| Formula | Symmetry | System | measured | Method | Remark | Result |
|---|---|---|---|---|---|---|
| CoAg2Cu | Pmm2 | - | - | r²SCAN+rVV10 | doubtful: the run may have ended in a false, metastable or unconverged electronic or spin state | maximum local spin moment 2.065 μB |
| Ir8Al7Co | Cmmm | middle pair | - | DFT (PBEsol) | - | density of electronic states g(E) within roughly 0.4 eV on either side of the Fermi level 0.388 states/eV per atom; spin polarisation in the vicinity of the Fermi level -40.84 %; total spin moment per cell 4.772 μB; maximum local spin moment 1.688 μB |
| AuCu3Al2(001) surface | I4_1/amd | 5.7 Å film | - | HSE12s | doubtful | work function 4.5 eV |
| delafossite ScCuO2 | R-3m | Ge substituting for O, 1 in 14 | undoped ScCuO2 (3-layer polytype, R-3m): optical gap = 3.88 eV (powder, UV-vis absorption spectra) | DFT (PBEsol) | - | calculated largest energy gap near the Fermi level 1.003 eV; calculated highest occupied to lowest unoccupied eigenvalue gap 0.000 eV |
| LaPt6Ga4 | P-6m2 | point defect La_Ga[0] (9-fold site), 33-atom cell, from the pure elements | - | HSE06 hybrid DFT | doubtful: it includes the strain energy of another functional's geometry | formation energy E_f 1.6 eV |
| V2Ru3 | I4/mmm | - | - | HSE06 hybrid DFT | - | density of electronic states g(E) within roughly 0.4 eV on either side of the Fermi level 0.516 states/eV per atom |
| Zr3CuAl3Si2(10-10) surface | P-62m | 5.8 Å film | - | PET-MAD-S 1.6 (machine-learned potential) | - | surface energy per unit area 1.8 J/m² |
| orthorhombic CaVO3 | Pnma | Cl substituting for O (5-fold site), 8.33% Cl | - | r2SCAN meta-GGA | - | unit-cell parameter a 5.571 Å; cell parameter along the b axis 7.551 Å; length of lattice vector c 5.478 Å; average distance from the dopant site to its 2 nearest neighbors 2.350 Å; change in average atomic volume 8.846 % |
| Na2AgPbCl6 | R3 | point defect V_Cl[0] (site 1 of 2), 30-atom cell | - | r²SCAN+rVV10 | - | density of electronic states g(E) within roughly 0.4 eV on either side of the Fermi level 0.232 states/eV per atom |
| CdMg4ZnO6 | Cm | neutral Mg vacancy (site 1 of 4), 36-atom cell | - | r2SCAN meta-GGA | - | total spin moment per cell 2 μB; maximum local spin moment 0.453 μB |
| Mn3Co | I4/mmm | - | - | MEAM (force field) | - | lowest optical phonon frequency at Γ (imaginary shown as negative) 111.9 cm⁻¹ |
| Mn3N2 | I4/mmm | - | a = 2.974, c = 12.126 Å (tetragonal) | DFT (PBEsol) | - | unit-cell parameter a 2.815 Å; length of lattice vector c 11.58 Å |